| Compound | Symmetry | Case | Method | Remark | Result | expt. |
|---|---|---|---|---|---|---|
| isolated slab with 5 metal-atom layers built from bulk ferroelectric Pca21 Hf0.5Zr0.5O2 in the (111) orientation | - | polarization along the c axis, alternating Hf/Zr layers, per 45 Å² surface cell: 4 adsorbed H2O per side, 1 H⁺ moved from the positive to the negative side | r2SCAN+rVV10 | not checked against measurements | surface energy (mean of both faces, relative to the crystal and free H2O at 0 K) -0.3 J m⁻²; relative energy (references: bulk monoclinic P21/c and free H2O, 0 K) -46.3 meV per cation; polymorph energy of the bulk from which the slab was cut, measured from the monoclinic (P21/c) bulk 38.7 meV per cation; energy change per cell on H2O uptake, relative to the bare film (negative if favourable) -11.119 eV | - |
| a-InGaZnO (In:Ga:Zn = 10:1:1) with one O atom replaced by N | - | O site, first-shell In at 2.09, 2.15, 2.26 and 2.42 Å in the undefected cell | HSE06 (relaxed in HSE06) | a learned potential made the glass; not checked against measurements, and a related check on crystals missed; one site in one model | (0/−1) CTL below the CBM 0.69 eV; (0/−1) CTL above the VBM 1.40 eV | - |
| aqueous equilibrium [Ru(SO4)(H2O)5]⁺ + SO4²⁻ ⇌ [Ru(SO4)2(H2O)4]⁻ + H2O | - | ligand, in any protonation state: sulfate | ωB97M-V/SMD//B3LYP-D4 with no outer waters | this method missed its lab check; the method's mean absolute error on like measurements is 8.1 log units | log10 K_assoc at T = 25 °C 14.3; ΔG° of reaction at 25 °C -81.5 kJ mol⁻¹ | - |
| slab model of the antipolar orthorhombic Pbca HfO2 (100) surface (free-standing, 6 cation layers) | - | orientation given for a 10.0 × 5.2 × 5.0 Å bulk cell, each surface carrying 1 adsorbed H2O per 26 Å² | one-shot HSE06 on r2SCAN+rVV10 orbitals and geometries | not checked against measurements; sensitive to the arrangement of H; the k-mesh can miss a band edge | χ (bulk CBM, two-surface average) 1.65 eV | - |
| NiSi | Pnma | suspended 1.07 nm diameter [001]-oriented nanowire, 42 atoms/cell, cell formula Ni21Si21, 300 K, I ∥ wire axis | PBEsol on rescaled r2SCAN geometries | not checked against measurements; partly reconstructed from the ideal cut | G_ball (ΔEF = -0.2 eV) 2.37 G₀; G_ball (ΔEF = -0.1 eV) 2.93 G₀; G_ball (ΔEF = +0.1 eV) 2.45 G₀; G_ball (ΔEF = +0.2 eV) 2.28 G₀ | - |
| Cu4TlS3 | P4/mmm | - | r2SCAN | - | unit-cell parameter a 3.854 Å; lattice parameter c 9.424 Å | a = 3.864 Å (4 K, neutron powder diffraction) |
| gas-phase dissociative ionization e⁻ + SiH2(OiPr) → SiH2 + OiPr⁺ (rearranged) + 2 e⁻ | - | - | CCSD(T)//ωB97X-D3(BJ) | not checked against measurements | reaction threshold energy from thermochemistry at 0 K 9.47 eV | - |
| Ni | Fm-3m | S adatom on the (111) surface, stepped (557) without reconstruction, close-packed A step with fourfold microfacet, 12.0 Å terrace width, 7.3 Å of step per S | RPBE on rescaled PBEsol geometries | not checked against measurements | terrace-to-step segregation energy (lowest-energy site on each, positive for enrichment at steps) 0.36 eV; change in step energy per unit length on moving S from the terrace to the step -48 meV/Å; base-10 logarithm of the occupation of the most favourable step site relative to the most favourable terrace site (dilute Boltzmann approximation, 25 °C) 6.1; base-10 logarithm of the occupation of the most favourable step site relative to the most favourable terrace site (dilute Boltzmann approximation, 200 °C) 3.8; base-10 logarithm of the occupation of the most favourable step site relative to the most favourable terrace site (dilute Boltzmann approximation, 400 °C) 2.7 | - |
| β-Si3N4 | - | pair made of P incorporated on the Si sublattice and a vacancy on the N sublattice, net charge 0, at the N lattice position having 3 Si atoms 1.73 to 1.74 Å away | r2SCAN | the vacancy's electrons may be shared out unevenly | q_Bader(Si) for one atom 3.2 Å from the defect center 3.08 e; q_Bader(N) for one atom 3.2 Å from the defect center -2.30 e; q_Bader(Si) for one atom 3.5 Å from the defect center 3.09 e; q_Bader(Si) for one atom 3.7 Å from the defect center 3.09 e; q_Bader(N) for one atom 3.7 Å from the defect center -2.31 e; q_Bader(N) for one atom 3.8 Å from the defect center -2.32 e | - |
| gaseous HONO⁻ | - | doublet, anion of: nitrous acid | ωB97X-D3(BJ) | - | ω_1 (harmonic, 6 modes in ascending order) 316 cm^-1; ω_2 (harmonic, 6 modes in ascending order) 352 cm^-1; ω_3 (harmonic, 6 modes in ascending order) 650 cm^-1; ω_4 (harmonic, 6 modes in ascending order) 1152 cm^-1; ω_5 (harmonic, 6 modes in ascending order) 1442 cm^-1; ω_6 (harmonic, 6 modes in ascending order) 3765 cm^-1 | - |
| bare AlN(10-10) | - | surface Al atom (bonded to 3 N, and to O of the adsorbate; 0.1 Å below the adsorbate-free surface's top heavy atom) beside intact adsorbed acetylacetone (enol), coverage 1.08 per nm² | r2SCAN+rVV10 | at best metastable, as a reacted form is lower | minimum bond distance r_min(Al–N) 1.78 Å; maximum Al–N bond length 1.88 Å; Al–O bond length to the adsorbate 1.92 Å | - |
| amorphous hydrogenated silicon carbide (a-SiC:H) containing 42 at.% hydrogen (Si40C44H60 model) | - | one Kr atom, one amorphous cell, at the diffusion path's bottleneck, nearest atom 1.42 Å from its center in the gas-free matrix, minimum penetrant–matrix distance Kr–H 2.28 Å | r2SCAN+rVV10 | not checked against measurements; the glass is a bond-switching model | permeation activation energy EP (maximum along the most favorable pathway through the glass, measured from the free gas) 3.14 eV; migration barrier from the lowest-energy site to the highest saddle point on the most favorable path through the glass 2.49 eV; zero-point energy correction to the permeation barrier 0.02 eV | - |